Simulation summary

Compound	Symmetry	Case	Functional	Remark	Result	experimental value
TiN	P6_3/mmc	-	PBEsol	-	compression modulus 294 GPa	TiN (Fm-3m): bulk modulus = 282 GPa (powder, radial X-ray diffraction in a diamond-anvil cell at 54.7 degrees)
Al2NP	P3m1	-	PET-OMat-S (machine-learned potential)	doubtful: it includes the strain energy of another functional's geometry	ΔEf -0.49 eV/atom	-
fcc Fe	-	-	PBE	not the ground state	volume 10.6 Å^3/atom	volume = 11.58 Å³/atom (diffraction)
Sn5Si7	P3m1	-	PBE	-	calculated density 4.130 g/cm³; mean nearest-neighbour distance 2.506 angstrom; unit-cell parameter a 4.201 angstrom; lattice constant c 20.79 angstrom; average of the 4 shortest interatomic distances from the Sn site 2.670 angstrom	-
InGaAsSb	Pmm2	biaxially strained by -1.2% in the (001) plane	PET-MAD-S 1.6 (machine-learned potential)	without LO-TO splitting	ω_max(Γ) 229 cm⁻¹	-
TaV2MoSe6	R3	biaxially strained by +0.75% in the (0001) plane	PBE	doubtful	perpendicular strain ε⊥ along the (0001) normal -0.828 %	-
PdPtNi6	P4/mmm	-	EAM (force field)	-	lowest ω_opt(Γ) (< 0 if imaginary) 105.5 cm⁻¹	-
MgSnSb2	R3m	at the lattice parameters of MgSnBi2	r²SCAN+D3(BJ)	doubtful	DOS within ~0.2 eV of EF 0.133 states/eV per atom	-
ErAl2	Fd-3m	-	MACE-MPA-0 (machine-learned potential)	-	ΔEf -0.51 eV/atom	-
Ti8CN3	P2/m	-	GFN1-xTB (tight binding)	doubtful: it relaxed to a cell whose proportions differ from the given one's by over 8%	volume 12.3 Å^3/atom	-
ZrMoN2	P-3m1	under uniaxial strain of +2% in the [1-100] direction, other dimensions fixed	PBE+SOC	-	DOS within ~0.2 eV of EF 0.355 states/eV per atom; average electron speed at the Fermi level 3.234 10⁵ m/s	-
K2TaNbS6	P4/mmm	-	SevenNet-l3i5 (machine-learned potential)	-	ΔEf -0.96 eV/atom	-
Sb2SiO5	Imm2	-	PBE+D3(BJ)	-	effective mass of electrons 0.56 mₑ	-
SiSn	P6_3mc	2 GPa	HSEsol	-	calculated minimum direct band gap 0.762 eV	-
MoReS3Se	P3m1	biaxially strained by +1.5% in the (0001) plane	PBE+D3(BJ)	-	volume 17.8 Å^3/atom	-
Hf2Au	I4/mmm	biaxially strained by -0.75% in the (001) plane	PBEsol	-	lowest ω_opt(Γ) (< 0 if imaginary) 88.02 cm⁻¹	-
Cd3SeTe2	P3m1	-	PBEsol+D3	-	single-crystal elastic constant C33 71.64 GPa; single-crystal elastic constant C44 10.32 GPa; νH 0.386; isotropic aggregate VP 3.320 km s⁻¹; isotropic aggregate VS 1.432 km s⁻¹; Debye characteristic temperature from elastic data 152.8 K	-
Ir2NbVO8	Pmmm	-	r²SCAN	-	DOS within ~0.4 eV of EF 0.370 states/eV per atom; spin polarization near EF 26.98 %; highest spin magnetic moment among all atomic sites 0.862 μB	-
WMoS2Se2	P-6m2	-	PBE+D3(BJ)	-	lowest ω_opt(Γ) (< 0 if imaginary) 32.58 cm⁻¹	-
GeSi3O8	P-4	-	r²SCAN	-	calculated electronic band gap 5.92 eV	-
Cd3Se2Te	P3m1	-	PBEsol	-	ΔEf -0.48 eV/atom	-
Ag5CuSn2	Pm	+2.4% (001) biaxial strain, out-of-plane dimension fixed	PBE	-	DOS within ~0.2 eV of EF 0.296 states/eV per atom	-
HfZrNbSe6	-	2D sheet	LDA	-	calculated electronic band gap 0.00 eV	-
HfCoNiSi2	C2	-	PBEsol	-	ΔEf -0.81 eV/atom	-